Compound	Space group	System	expt.	Theory	Remark	Result
NbWRuNi5	Pmm2	-2% isotropic strain within the (001) plane	-	r2SCAN	-	volume 12.1 Å³/atom
SnO	Pmn21	sheared by +5.4% between the [001] and [010] axes	unstrained SnO (P4/nmm): band gap = 0.7 eV (indirect, optical absorption)	HSE06+D3(BJ)	-	calculated band gap 2.04 eV
Sr3Ge2O7	I4/mmm	-	-	r2SCAN	-	volume 12.2 Å³/atom
Sc2CF2	P-3m1	-	-	rVV10	-	bulk modulus 81 GPa
TaW7	P4/mmm	-	-	EAM (force field)	-	bulk modulus 294 GPa
wurtzite ZnO	P63mc	+1.2% isotropic strain within the (10-10) plane	unstrained ZnO (P63mc): volume = 11.90 Å³/atom (298 K, diffraction)	PET-OMat-S+D3(BJ) (machine-learned potential)	-	volume 12.3 Å³/atom
ZrMoSiC3	P3m1	-	-	r2SCAN	-	energy of formation 0.03 eV/atom
Sr8TiRuO12	R-3	-	-	MACE-MPA-0 (machine-learned potential)	-	elastic constant C44 44.90 GPa; Poisson's ratio (Hill average) 0.282; longitudinal speed of sound in a polycrystal 5.518 km/s; transverse speed of sound in a polycrystal 3.038 km/s; elastic Debye temperature 406.6 K
Ti3NbW2Ag2	Pmm2	pressurized to 3 GPa	-	SOGGA	-	volume 15.9 Å³/atom
TiZr6Bi	P-3	-	-	HSE06	doubtful: it includes the strain energy of another functional's geometry	energy of formation -0.10 eV/atom
Pd6NiAg	P4/mmm	uniaxial [001] strain of -0.5%	-	MACE-MPA-0 (machine-learned potential)	-	volume 15.2 Å³/atom
CTe2	P42/mnm	at 1 GPa	-	r2SCAN+D3(BJ)-ATM	-	volume 33.2 Å³/atom
Co6PtPd	Fm-3m	-	-	PBEsol	-	calculated band gap 0.00 eV
ScMn2	Fd-3m	lattice fixed to that of HoMn2	-	PBEsol	doubtful	largest spin moment on one atom 0.282 μB
Ba2Zn7Sn	P-4m2	-	-	r2SCAN	-	density 6.214 g/cm³; mean distance to the nearest neighbour 2.821 Å; lattice constant a 4.572 Å; lattice constant c 10.88 Å; mean distance from the Sn site to its 4 nearest neighbours 2.749 Å
IrPdSi	P4/nmm	-	-	PBEsol	-	density of states within about 0.2 eV of the Fermi level 0.684 states/eV per atom
FePd7	Fm-3m	+0.75% isotropic strain within the (110) plane	-	HSE06	-	density of states within about 0.2 eV of the Fermi level 0.466 states/eV per atom; spin polarisation near the Fermi level -63.00 %; largest spin moment on one atom 3.828 μB
ordered Hg0.25Zn0.75S	P3m1	-	-	CHGNet 0.3.0 (machine-learned potential)	-	volume 21.8 Å³/atom
SnSi5	P-3m1	-	-	LAK	-	density of states within about 0.4 eV of the Fermi level 0.194 states/eV per atom
KAlHf2O6	Amm2	-	-	r2SCAN+rVV10	-	mean electron mass 0.50 m_e
TiRu4Al3	Cmcm	-	-	BEEF-vdW	doubtful: it includes the strain energy of another functional's geometry	energy relative to the I4/mmm order 2.177 meV/atom
C3H5AuClN	P21/m	-	-	HSE06+D3(BJ)	-	bulk modulus 9 GPa
IrAsTe	Pca21	uniaxial [010] strain of -0.75%	-	r2SCANh	-	calculated band gap 1.53 eV
RbAlSe2O8	P-3m1	pressurized to 8 GPa	-	B1WC	-	calculated band gap 5.12 eV